Computed values

According to LDA, a nanosheet of CdCl$_{2}$ [R-3m] (2 layers) has a CBM depth below vacuum of 4.6 eV.

At the PBEsol level, the (100) facet of PdPtS$_{2}$ [P2/m] (9.2 Å film) shows a CBM depth below vacuum of 5.3 eV.

According to r²SCAN, the (100) surface of Ga3PAs2 [Imm2] (3.9 Å film) has a CBM depth below vacuum of 3.6 eV.

According to PBE0@PBE, a nanosheet of SnSSe [P3m1] (4 layers) (remark: doubtful) has a CBM depth below vacuum of 5.1 eV.

According to revPBE, the (110) surface of Lu2Si2O7 [C2/m] (5.3 Å film) has a CBM depth below vacuum of 2.3 eV.

According to PBEsol, the (11-20) facet of InGaNSb [R3m] (7.8 Å film) has a CBM depth below vacuum of 4.4 eV.

At the rev-vdW-DF2 level, a nanosheet of ordered Sn$_{0.5}$Ge$_{0.5}$S [Pmc2$_{1}$] (2 layers) (remark: doubtful) shows a CBM depth below vacuum of 4.1 eV.

At the PBEsol level, a (001) thin film of PbSe (about 9 Å thick) shows a CBM depth below vacuum of 3.8 eV.

According to PBE, a nanosheet of Sb$_{8}$Se$_{6}$Te$_{5}$S (remark: doubtful) has a CBM depth below vacuum of 4.0 eV.

At the WC level, a (11-20) film of InAlP2 (about 8 Å thick ({110} on the underlying cubic axes)) shows a CBM depth below vacuum of 4.1 eV.

According to PBEsol, the (11-20) surface of Zn4SSe3 [R3m] (5.9 Å film) has a CBM depth below vacuum of 3.7 eV.

At the r²SCAN level, the (101) facet of defect stannite ZnGa$_{2}$S$_{4}$ (18.6 Å film) shows a CBM depth below vacuum of 4.2 eV.

According to LDA, a nanosheet of BiVC$_{2}$ [P6$_{3}$mc] (1 layer) (remark: doubtful) has a CBM depth below vacuum of 5.6 eV.

According to PBE, the (10-10) facet of GaN (8.4 Å film) has a CBM depth below vacuum of 4.1 eV. Measurements on it find an electron affinity of 4.06 eV ((10-10) face, scanning tunnelling spectroscopy in vacuum).

According to PBEsol, a nanosheet of In$_{2}$Ga$_{2}$Te$_{3}$Se (remark: doubtful) has a CBM depth below vacuum of 3.8 eV.

At the HSE06@PBE level, the (010) facet of monoclinic HfO$_{2}$ (7.7 Å film) shows a CBM depth below vacuum of 1.6 eV. In experiments on HfO2 (phase not stated), the electron affinity is 2.7 eV.

According to PBEsol, the (110) surface of Cs2Ga2Br3Cl3 [Fmm2] (11.3 Å film) has a CBM depth below vacuum of 4.7 eV.

At the PBE level, the (001) facet of columbite TiO$_{2}$ (9.9 Å film) shows a CBM depth below vacuum of 4.5 eV. When TiO2 (rutile, P42/mnm) is measured, the electron affinity is 4 eV (single crystal, vacuum-reduced n-type, derived using Au work function 4.9 eV, Au Schottky barrier height).

According to LDA, the (110) facet of KCl (13.3 Å film) has a CBM depth below vacuum of 1.1 eV. Experimentally, KCl (Fm-3m) has an electron affinity of 0.413 eV.

According to r2SCAN+D3(BJ), a nanosheet of ordered Al$_{0.25}$In$_{0.75}$Se [P1] (2 layers) (remark: doubtful) has a CBM depth below vacuum of 3.7 eV.

At the PBEsol level, the (100) surface of Cs5ClBr4 [I4/m] (11.3 Å film) shows a CBM depth below vacuum of 1.4 eV.

According to r2SCAN+rVV10, a nanosheet of SnSb$_{2}$Te$_{4}$ [R-3m] (2 layers) has a CBM depth below vacuum of 4.3 eV.

According to rev-vdW-DF2, a two-dimensional structure of rhombohedral GeBiSbTe4 [R3m] (1 layer) (remark: doubtful) has a CBM depth below vacuum of 5.0 eV.

According to PW91, the (110) facet of SnGeSi [C2/m] (7.9 Å film, hydrogen-capped) has a CBM depth below vacuum of 3.3 eV.

At the PBE level, the (11-20) surface of CdHgS2 [R3m] (4.2 Å film) shows a CBM depth below vacuum of 4.2 eV.

According to vdW-DF-cx, the (11-20) facet of ordered Ga$_{0.4}$Al$_{0.6}$Sb [Cm] (8.7 Å film) has a CBM depth below vacuum of 4.1 eV.

According to PBEsol, the (001) facet of MgC$_{2}$ [I4/mmm] (16.9 Å film) (remark: doubtful: the cells may differ in a second way, such as a distortion that only some of them made, so their differences needn't come from the stated change) has a CBM depth below vacuum of 4.9 eV.

At the LDA level, the (001) facet of rock salt CdS (10.8 Å film) shows a CBM depth below vacuum of 5.2 eV. In experiments on CdS (P63mc), the electron affinity is 4.5 eV (approximate value).

According to HSE06@PBE, the (110) facet of fluorite-type SrCl$_{2}$ (22.0 Å film) has a CBM depth below vacuum of 1.3 eV.

According to PBEsol, the (010) facet of In$_{2}$AlP$_{3}$ [Imm2] (18.2 Å film) has a CBM depth below vacuum of 4.1 eV.

According to HSE06, the (10-10) facet of PbCdTe$_{2}$ [R-3m] (7.8 Å film) has a CBM depth below vacuum of 3.9 eV.

According to HSE06@PBE, the (10-11) surface of Li2SnN2 [P-3m1] (5.0 Å film) has a CBM depth below vacuum of 1.8 eV.